| formula | space group | case | measured | functional | remark | result |
|---|---|---|---|---|---|---|
| calcium ferrite-type strontium indate | - | - | - | DFT-r2SCAN | - | binding energy per atom relative to free atoms 4.79 eV/atom |
| epsilon-iron monosilicide | - | - | FeSi (phase not stated): saturation moment per atom 0.1 μB (5 K, disordered alloy, per Fe atom, magnetisation measurements) | DFT (LDA) | - | net magnetic moment μ 0.00 μB/atom |
| cubic barium zirconate | Pm-3m | - | formation enthalpy -1780 kJ/mol (298 K, Barin's thermochemical tables) | DFT-r2SCAN | - | ΔHf -3.60 eV/atom |
| LaPd2As2 | I4/mmm | - | - | rev-vdW-DF2 | - | ΔHf -0.91 eV/atom |
| Y2Mo4O15 | P21/c | - | - | r²SCAN+D3 | D3 may have made this false | computed minimum direct energy gap 3.81 eV |
| vanadium aluminum carbide MAX phase | - | - | - | optB88-vdW | - | mean atomic volume 12.0 Å^3/atom |
| LiH | Fm-3m | - | zone-centre LO phonon 1120 cm⁻¹ (natural Li, infrared reflectivity) | DFT-PBE | - | highest phonon frequency as q → 0 including the nonanalytic term 1080 cm^-1; zone-center LO phonon frequency 1080 cm^-1 |
| Ni3S4 (trinickel tetrasulfide) | Fd-3m | - | formation enthalpy -301.2 kJ/mol (298 K) | DFT-PBE | - | ΔHf -0.39 eV/atom |
| EuZn2P2 | P-3m1 | - | - | HSE06+D3 | - | computed minimum direct energy gap 1.16 eV |
| Th7Rh3 | P63mc | - | - | vdW-DF2 | - | net magnetic moment μ 0.00 μB/atom |
| FePS3 (iron phosphorus trisulfide) | C2/m | - | a = 5.939, b = 10.296, c = 6.716 Å (monoclinic layered, powder XRD, on the paper's own axes) | BEEF-vdW | - | lattice constant a 6.032 Å; lattice constant b 10.268 Å; lattice parameter c 7.080 Å; crystallographic angle β 105.29 degrees |
| wurtzite cadmium selenide | - | - | zone-centre TO phonon 20.6 meV (300 K) | HSEsol | the highest polar mode's | frequency of the q = 0 transverse optical mode 173 cm^-1 |
| orthorhombic strontium plumbate | Pnma | with r2SCAN cell and atomic positions | band gap 1.76 eV (optical) | DFT-HSE06 | - | computed E_gap 1.38 eV |
| zinc blende ZnS | - | - | static permittivity 8.3 (β) | DFT (LDA) | - | low-frequency dielectric constant 8.8 |
| CsCl-type LaAg | Pm-3m | - | - | r²SCAN0 | - | ΔHf -0.29 eV/atom |
| fangite (Tl3AsS4) | - | - | a = 8.894, b = 10.855, c = 9.079 Å (diffraction, on the paper's own axes) | vdW-DF-cx | - | lattice constant a 8.826 Å; lattice constant b 10.704 Å; lattice parameter c 9.052 Å |
| HgCl2 (mercuric chloride) | Pnma | - | a = 12.735, b = 5.963, c = 4.325 Å (diffraction, on the paper's own axes) | B3LYP | it relaxed far from the starting structure | lattice constant a 15.237 Å; lattice constant b 6.901 Å; lattice parameter c 4.319 Å |
| C14 zirconium dialuminide | - | - | a = 5.282, c = 8.748 Å (Zn2Mg type) | vdW-DF2 | - | lattice constant a 5.339 Å; lattice parameter c 8.863 Å |
| FeSi-type PtAl | - | - | formation enthalpy -47.95 kcal/mol (298 K) | MACE-MPA-0 (a learned potential that was trained on PBE), at its own relaxed structure and not DFT's | - | ΔHf -1.06 eV/atom |
| KYbW2O8 | C2/c | - | - | rVV10 | - | ΔHf -2.62 eV/atom |
| TlInP2Se6 | P-1 | - | - | revPBE+D3 | D3 may have made this false | computed E_gap 1.42 eV |
| AlB2-type thorium disilicide | - | - | - | r²SCAN+rVV10 | - | binding energy per atom relative to free atoms 5.98 eV/atom |
| KZn4(BO3)3 | P2/c | - | volume 12.70 Å³/atom (diffraction) | vdW-DF2 | - | mean atomic volume 13.5 Å^3/atom |
| Cs2CuCl4 (cesium tetrachlorocuprate) | Pnma | - | - | revPBE | - | computed minimum direct energy gap 0.68 eV |
| MnB4 (manganese tetraboride) | P21/c | - | - | BEEF-vdW | - | elastic stiffness c33 532 GPa; elastic stiffness c44 236 GPa; elastic stiffness c66 230 GPa |
| chalcopyrite lithium gallium telluride | I-42d | cell and ions relaxed in r2SCAN+rVV10 | band gap 2.31 eV (chalcopyrite) | B3LYP | - | computed minimum direct energy gap 2.91 eV |
| inyoite (CaB3O3(OH)5·4H2O) | - | - | - | LAK | - | elastic stiffness c33 54.1 GPa; elastic stiffness c44 21.6 GPa; elastic stiffness c66 13.9 GPa |
| α-germanium selenide | - | - | volume 22.91 Å³/atom (diffraction) | DFT-r2SCAN | - | mean atomic volume 24.8 Å^3/atom |
| alpha-copper(I) azide | - | - | - | vdW-DF3-opt2 | - | mean atomic volume 12.4 Å^3/atom |
| Mo2N | I41/amd | - | - | BLYP | - | net magnetic moment μ 0.00 μB/atom |
| TiCl4 | P21/c | - | - | DFT-PBEsol | - | ΔHf -1.62 eV/atom |
| Ba2YInSe5 | Cmc21 | - | - | revPBE+D3 | - | ΔHf -1.69 eV/atom |